DFT results

Formula & Space group & Case & observed & Functional & Remark & Result \\
\hline
tetragonal MnW2Ti & P4/nmm & +2.4% biaxial strain in the (001) plane & - & MGGAC & - & power reflection coefficient at 589 nm 55.62 %; real refractive index (589 nm) 4.093; extinction coefficient κ (λ = 589 nm) 3.310; real refractive index (193 nm) 1.184; extinction coefficient κ (λ = 193 nm) 2.976 \\
rhombohedral CoTaSi & R-3m & - & - & PBEsol & - & lowest q = 0 optical phonon frequency ν_opt (minus sign if imaginary) 142.6 cm-1 \\
monoclinic Ga4Se3S & Cm & +0.75% shear strain between [010] and [100] & - & r²SCAN+D3(BJ) & - & mean NN distance 2.406 Å; min. S–1NN distance 2.344 Å; longest center-to-vertex distance in the S coordination polyhedron 2.360 Å \\
rhombohedral Sn3Te4 & R-3m & +1.5% biaxial strain in the (0001) plane & - & r²SCAN+rVV10 & - & D(E) averaged from about 0.2 eV below to about 0.2 eV above E_F 0.214 states/eV per atom; strain energy 3.709 meV/atom; mean in-plane stress (negative in compression) 1.188 GPa \\
cadmium iodide & - & 2D slab & - & HSE06@PBE & - & calculated direct band gap 3.564 eV \\
tetragonal Fe2YCaO5 & P4/mmm & on the lattice of BaYFe2O5 & - & HSE06 & - & calculated bandgap 0.00 eV \\
hexagonal CrMnB4 & P6/mmm & - & - & MS-PBEl & - & net magnetic moment μ 0.69 μB per atom \\
orthorhombic Fe4Sr2GeP3 & Amm2 & +0.75% shear strain between [100] and [010] & - & r2SCAN & - & mean NN distance 2.387 Å; min. Ge–1NN distance 2.308 Å; longest center-to-vertex distance in the Ge coordination polyhedron 2.314 Å \\
rhombohedral ScCdMgN & R3m & - & - & HISS & doubtful: it includes the strain energy of another functional's geometry & relative energy vs. P2/m ordering -145.9 meV/atom \\
trigonal Sb4TeSe3Cl4 & P3m1 & - & - & rVV10 & - & enthalpy of formation -0.61 eV atom⁻¹ \\
simple cubic phosphorus & - & - & P (Cmce): volume 19.03 Å³/atom (293 K, diffraction) & r²SCAN+D3(BJ) & - & V/N 14.1 Å³/atom \\
TaVIr2 & I4mm & - & - & r2SCAN & - & calculated bandgap 0.00 eV \\
tetragonal Na2H4InO4I & P4/nmm & - & - & PBEsol & - & electron band mass 0.37 m_e \\
trigonal Cd5BeO6 & P3m1 & - & - & HSE06 & - & calculated direct band gap 1.325 eV; directional harmonic mean hole mass ⟨1/m_h*⟩⁻¹ 0.676 m_e \\
tetragonal GaAlPt10As2 & I4/mmm & - & - & HSE06 & without LO-TO splitting & maximum zone-center phonon frequency (no LO-TO splitting) 250 cm-1 \\
HZn2PS5 & P-1 & - & - & r2SCAN & - & electron band mass 1.34 m_e \\
Mn3FeCo2Ni6 & Pmm2 & -2% biaxial strain in the (001) plane & - & r2SCAN & doubtful: it relaxed to a cell whose proportions differ from the given one's by over 8% & D(E) averaged from about 0.4 eV below to about 0.4 eV above E_F 0.603 states/eV per atom; spin polarization P close to the Fermi level -49.37 %; largest atomic spin magnetic moment 3.585 μB; strain energy 11.27 meV/atom; mean in-plane stress (negative in compression) -7.432 GPa \\
monoclinic Pd4ZrHf3Ge4 & Cm & - & - & PBEsol & - & V/N 17.1 Å³/atom \\
tetragonal Ni2VTiSi4 & P4/mmm & P4/mmm order with 33% unlike pairs & - & MS0 & - & calculated bandgap 0.00 eV \\
Ti6MnCo & I4/mmm & - & - & r2SCAN & - & lattice parameter a 4.214 Å; c-axis length 13.54 Å; ρ 5.540 g cm⁻³; mean NN distance 2.630 Å; min. Mn–1NN distance 2.565 Å; longest center-to-vertex distance in the Mn coordination polyhedron 2.565 Å \\
tetragonal Ag3Pt & I4/mmm & - & - & r2SCAN & - & c13 124.8 GPa; c33 161.4 GPa; c44 60.92 GPa; Hill-averaged Poisson ratio 0.370; longitudinal wave speed c_L in a polycrystal 3.807 km s⁻¹; S-wave velocity of the polycrystalline material 1.727 km s⁻¹ \\
triclinic SnBe2SiPAs3 & P1 & - & - & PET-OMat-S (machine-learned potential) & without LO-TO splitting & maximum zone-center phonon frequency (no LO-TO splitting) 564 cm-1 \\
cubic PbTi3 & Pm-3m & - & - & v2-sregTM & - & power reflection coefficient at 589 nm 59.54 %; real refractive index (589 nm) 2.820; extinction coefficient κ (λ = 589 nm) 3.645; real refractive index (193 nm) 1.275; extinction coefficient κ (λ = 193 nm) 2.800 \\
monoclinic TaLaSr2O6 & C2/m & -2% biaxial strain in the (001) plane & - & HSE06+BSE & doubtful & E_b (lowest direct exciton) 0.646 eV; BSE refractive index at 589 nm 2.141 \\
trigonal TaTiSTe3 & P3m1 & - & - & HSEsol & - & D(E) averaged from about 0.2 eV below to about 0.2 eV above E_F 0.508 states/eV per atom \\
AgAuCl4 & C2/m & +4.5% uniaxial strain along [001] & - & r²SCANh & - & calculated bandgap 1.49 eV \\
tetragonal Sr3AsClBr2 & P4/mmm & -0.5% biaxial strain in the (001) plane & - & PBEsol & - & electron band mass 0.37 m_e \\
tetragonal Sc2La4O & I4/mmm & - & - & PBEsol & without LO-TO splitting & maximum zone-center phonon frequency (no LO-TO splitting) 362 cm-1 \\
K2InBiI6 & R3 & - & - & PBEsol & - & c13 11.66 GPa; c33 14.27 GPa; c44 7.02 GPa; Hill-averaged Poisson ratio 0.364; longitudinal wave speed c_L in a polycrystal 2.118 km s⁻¹; S-wave velocity of the polycrystalline material 0.979 km s⁻¹ \\
monoclinic sodium pyrosilicate & P2/c & +2% biaxial strain in the (001) plane & - & PBEsol & - & calculated direct band gap 3.331 eV \\
tetragonal Al3Ni2Cr & P4/mmm & +1% biaxial strain in the (001) plane & - & PBEsol+DMFT & not the ground state & largest lasting magnetic moment of any d shell in the paramagnetic regime 2.519 μB; highest instantaneous on-site magnetic moment of the d electrons 3.034 μB \\
orthorhombic copper zinc germanium sulfide & Aem2 & - & - & PBEsol & - & enthalpy of formation -0.48 eV atom⁻¹ \\